CsCuU2V2O12 [Pc]; r2SCAN; calculated Eg (direct) 0.72 eV
ScGaS₂ [R3̄m]; r2SCAN; calculated Eg (direct) 1.04 eV
SiO₂ [C2/m]; HSE06; calculated Eg (direct) 7.52 eV [measured: SiO2 (P42/mnm): optical gap = 8.75 eV (single crystal, 290 K, optical absorption threshold)]
GaTaO₄ [Cmmm]; r2SCAN; calculated Eg (direct) 2.54 eV
ZnAlAsS [Cc]; HSE06; calculated Eg (direct) 2.87 eV; calculated energy gap including spin-orbit interaction 2.78 eV
AgTcO₄ [I4₁/amd]; HSE06; calculated Eg (direct) 3.33 eV; calculated energy gap including spin-orbit interaction 3.25 eV
Zn₄Be₃H₄Te₅ [P4̄]; r²SCAN+rVV10; calculated Eg (direct) 2.56 eV
Na₂SrTeI₂ [P4/nmm]; HSE06; calculated Eg (direct) 2.81 eV
K₂WO₄ [C2/m]; HSE06; calculated Eg (direct) 6.40 eV; calculated energy gap including spin-orbit interaction 6.20 eV
Cu₂SiSe₃ [Cc]; HSE06; calculated Eg (direct) 1.45 eV; calculated energy gap including spin-orbit interaction 1.41 eV
double perovskite Ba2ScTaO6 [Fm-3m]; HSE06; calculated Eg (direct) 4.70 eV; D_calc 7.13 g cm⁻³; decomposition energy (negative if stable) -88 meV atom⁻¹ [measured: band gap = 4.66 eV (powder, diffuse reflectance)]
VF₅ [Pnma]; HSE06; calculated Eg (direct) 4.82 eV